Simulation summary

| Formula | Symmetry | Case | experiment | Theory | Remark | Result |
|---|---|---|---|---|---|---|
| RbKNb2O6 | Amm2 | 2 + 2 superlattice | - | DFT-LDA | doubtful: it includes the strain energy of another functional's geometry | formation energy -2.9 eV atom⁻¹ |
| Heusler FeCo2Ge | Fm-3m | - | - | DFT (PBEsol) | - | bulk modulus K 208 GPa |
| LaLuV2O8 | P2/c | 2 + 2 superlattice | - | LAK | doubtful: it includes the strain energy of another functional's geometry | formation energy -3.3 eV atom⁻¹ |
| HgCu2SbSe2S2 | Fmm2 | (1,1) superlattice | - | MS2 | doubtful: the average over energy may be far from the value at the Fermi level itself, and can even change the other way | N(E) within ~0.4 eV of EF 0.314 states/eV per atom |
| IrRuO4 | P21 | 2 + 2 superlattice | - | PBEsol+DMFT | - | largest long-lived d-shell local moment in the paramagnetic state 0.419 Bohr magnetons; largest instantaneous d-shell moment m_inst 1.595 Bohr magnetons; quasiparticle mass renormalisation 1.236 |
| FeCo2Ir2ZnGa2 | P4mm | (1,1) superlattice | - | r2SCAN meta-GGA | - | local orbital moment on the most magnetic species 0.048 Bohr magnetons; Poisson's ratio (Voigt–Reuss–Hill average) 0.295; isotropic aggregate VP 5.211 km/s; vt (polycrystal) 2.811 km/s; elastic Debye temperature θD 401.3 K |
| NbSeSH | R3m | (1,1) superlattice | - | SevenNet-0+D3(BJ) (machine-learned potential) | - | bulk modulus K 70 GPa |
| Sc2RuLi | Fm-3m | - | - | HSE06 hybrid DFT | - | N(E) within ~0.4 eV of EF 0.548 states/eV per atom |
| Mo4IrRhCo2 | P4/mmm | (1,1) superlattice | - | PET-OMat-S (machine-learned potential) | - | V/N 14 Å³ per atom |
| TaRuSi | P-6m2 | - | TaRuSi (orthorhombic TiFeSi type, Ima2): Debye temperature 296 K (ceramic, calorimetric, low-temperature specific heat) | PET-OMat-S (machine-learned potential) | - | elastic modulus C44 55.91 GPa; highest zone-center phonon frequency of the computed cell 361.7 1/cm; Poisson's ratio (Voigt–Reuss–Hill average) 0.352; isotropic aggregate VP 5.282 km/s; vt (polycrystal) 2.523 km/s; elastic Debye temperature θD 342.9 K |
| Sc4As2BiSb | R-3m | (1,1) superlattice | - | DFT-LDA | - | N(E) within ~0.4 eV of EF 0.259 states/eV per atom |
| PbAt2 | - | sheet, two layers, parallel, At over a deeper At | - | rVV10 | - | adhesion energy between the two layers 0.281 J m⁻² |
| SrCaPd2Ga | C2 | (1,1) superlattice | - | DFT (PBEsol) | - | formation energy -0.7 eV atom⁻¹ |
| BeAlGaTe4 | P1 | (2,2) superlattice | - | BEEF-vdW | - | V/N 30 Å³ per atom |
| AuCO3 | R-3c | - | - | rSCAN | doubtful: it includes the strain energy of another functional's geometry | formation energy -0.7 eV atom⁻¹ |
| Mo2RhNi | Pmmn | - | - | r2SCAN meta-GGA | - | V/N 14 Å³ per atom |
| MgY3Al2 | P4/mmm | - | - | DFT-LDA | - | N(E) within ~0.4 eV of EF 0.626 states/eV per atom |
| Mg4Ta2Pd3Pt3 | Pmma | (2,2) superlattice | - | PET-MAD-S 1.6 (machine-learned potential) | - | formation energy -0.7 eV atom⁻¹ |
| RuSi2 | P4/mmm | - | - | SCAN | - | reflectivity at 589 nm 34.30 %; refractive index at a wavelength of 589 nm 3.385; extinction coefficient κ (λ = 589 nm) 1.175; refractive index at a wavelength of 193 nm 2.708; extinction coefficient κ (λ = 193 nm) 2.541 |
| Sn2ZnCdTe4 | P3m1 | (1,1) superlattice | - | HSE06 hybrid DFT | - | computed band-gap energy 0.5 eV |
| GeSeS | Pmmn | 4 + 4 superlattice | - | rev-vdW-DF2 | - | reflectivity at 589 nm 27.98 %; refractive index at a wavelength of 589 nm 3.219; extinction coefficient κ (λ = 589 nm) 0.280; refractive index at a wavelength of 193 nm 1.705; extinction coefficient κ (λ = 193 nm) 1.940 |
| Au3InBiSb | Cmmm | (1,1) superlattice | - | DFT (PBEsol) | - | computed band-gap energy 0.0 eV |
| U2BiSbTe2 | P-4m2 | (1,1) superlattice | - | AM05 | - | magnetic moment 0.9 μB per atom |
| Zr2CuP2 | P63/mmc | - | - | DFT (PBEsol) | - | formation energy -1.1 eV atom⁻¹ |
| Y2RuZnC | P4/mmm | - | - | WC | - | computed band-gap energy 0.0 eV |
| TaNbCrMoC2 | P3m1 | 1 + 1 superlattice | - | PET-OMat-S (machine-learned potential) | - | elastic modulus C44 74.09 GPa; highest zone-center phonon frequency of the computed cell 632.9 1/cm; Poisson's ratio (Voigt–Reuss–Hill average) 0.304; isotropic aggregate VP 6.132 km/s; vt (polycrystal) 3.256 km/s; elastic Debye temperature θD 464.6 K |
| orthorhombic platinum silicide | - | - | band gap 0 eV (B31, a metal, no gap) | DFT (PBEsol) | - | computed band-gap energy 0.0 eV |
| HfZrCN | P-3m1 | (4,4) superlattice | - | r2SCAN meta-GGA | - | N(E) within ~0.4 eV of EF 0.215 states/eV per atom |
| Eu4Bi2O | I4/mmm | - | - | SevenNet-l3i5 (machine-learned potential) | - | formation energy -1.5 eV atom⁻¹ |
| Sb3S2 | R-3m | - | - | SCAN+rVV10 | - | computed band-gap energy 0.0 eV |
| Cu2AgIn | Pmmn | - | - | PET-OMAD-S (machine-learned potential) | - | elastic Debye temperature θD 262.8 K |
| TaCoNiAl | F-43m | (1,1) superlattice | - | r2SCAN meta-GGA | - | V/N 13 Å³ per atom |